{"compound": "rock-salt LaSe", "space_group": "Fm-3m", "expt.": "a = 6.067 Å (fcc)", "method": "PBEsol", "density [g/cm³]": 6.634, "mean distance to the nearest neighbour [Å]": 3.010, "lattice constant a [Å]": 6.020, "mean distance from the La site to its 6 nearest neighbours [Å]": 3.010}
{"compound": "hexagonal Mg3BN3", "system": "+3% uniaxial strain along [1-100]", "expt.": "unstrained Mg3BN3 (P63/mmc): volume 12.46 Å³/atom (diffraction)", "method": "mBEEF", "volume [Å³ per atom]": 12.4}
{"compound": "ZnTiN2", "space_group": "I-42d", "system": "+3.38% shear strain between [001] and [100]", "method": "r²SCAN", "lowest optical phonon at the zone centre (negative if imaginary) [cm⁻¹]": 157.3, "mean electronic relative permittivity": 7.416, "long-wavelength refractive index (mean over directions)": 2.723}
{"compound": "AlGa2PAs2", "space_group": "I-4m2", "system": "+3% uniaxial strain along [100]", "method": "TPSSh", "computed band gap [eV]": 1.75}
{"compound": "K2PdSe2", "space_group": "Immm", "method": "r2SCAN+D3(BJ)", "mean electronic relative permittivity": 5.877, "long-wavelength refractive index (mean over directions)": 2.424}
{"compound": "lutetium indium selenide (Lu2InSe)", "space_group": "R-3m", "method": "PET-MAD-S 1.6 (machine-learned potential)", "volume [Å³ per atom]": 24.4}
{"compound": "titanium niobium carbide (TiNbC)", "space_group": "Cm", "method": "r²SCAN", "density [g/cm³]": 6.240, "mean distance to the nearest neighbour [Å]": 2.147, "lattice constant a [Å]": 5.380, "lattice constant b [Å]": 9.191, "lattice constant c [Å]": 4.937, "β of the conventional cell [°]": 92.31}
{"compound": "orthorhombic SiS2", "space_group": "Ibam", "method": "HSE06+BSE", "binding energy of the lowest direct exciton [eV]": 1.143, "refractive index at 589 nm with excitons": 2.194}
{"compound": "K2TiH6", "space_group": "P-62m", "method": "MS2", "electron effective mass [electron masses]": 2.35}
{"compound": "rhombohedral BN", "system": "+2% biaxial strain in the (0001) plane", "expt.": "unstrained BN (3-layer polytype, R3m): optical gap 5.95 eV (8 K, micro-photoluminescence)", "method": "GFN1-xTB (tight binding)", "computed band gap [eV]": 3.88}
{"compound": "LN-type ZnSnO3", "system": "+4.5% uniaxial strain along [1-100]", "method": "PBEsol", "remark": "doubtful", "static dielectric constant": 18.2}
{"compound": "sodium lutetium telluride (NaLuTe2)", "space_group": "R-3m", "method": "PBEsol", "volume [Å³ per atom]": 29.7}